SiC (space group P-4m2), (001) biaxial strain, ε = -1% by DFT-r2SCAN → calculated electronic band gap 0.00 eV; vs observed: unstrained SiC (phase not stated): band gap 2.3 eV (298 K, one of two polymorphs)
scheelite LuPO₄ by DFT-r2SCAN → calculated electronic band gap 6.54 eV; vs observed: LuPO4 (I41/amd): optical gap 8.6 eV (host exciton creation energy)
Sc₃RuIr₂Al₃ (space group P-62m), ε_[0001] = -3.6%, uniaxial by PBEsol+DMFT → calculated electronic band gap 0.00 eV
Mo3S4 (space group R-3), +1.5% shear strain between [11-20] and [0001] by DFT-HSE06 → calculated electronic band gap 0.00 eV; vs observed: unstrained Mo3S4 (Mo6PbS8 type, R-3): band gap 0 eV (a metal, no gap)
Mo₂AuSe₄ (space group Fd-3m), fixed Cr₂AuSe₄ cell by PBEsol+DMFT → calculated electronic band gap 0.00 eV
WPd (space group P4/nmm) by HISS → calculated electronic band gap 0.00 eV
RuSn₂ (space group Fm-3m) by HSE12s → calculated electronic band gap 0.00 eV
TaCo2Al (space group Fm-3m), +1% biaxial strain in the (110) plane by DFT-PBEsol → calculated electronic band gap 0.00 eV
L10 NiFe, sheared by +3.38% between the [100] and [001] axes by DFT-PBEsol → calculated electronic band gap 0.00 eV
TiP2O6F2 (space group P-3), at 1.5 GPa by CAM-B3LYP (remark: doubtful: the step to a band edge, which was taken from another method's bands, may not hold here) → calculated electronic band gap 7.62 eV
Sn3Ge5Pb6 (space group Cm) by DFT (LDA) → calculated electronic band gap 0.00 eV
Nb₆AgPd₃ (space group Amm2) by r2SCAN+SOC → calculated electronic band gap 0.00 eV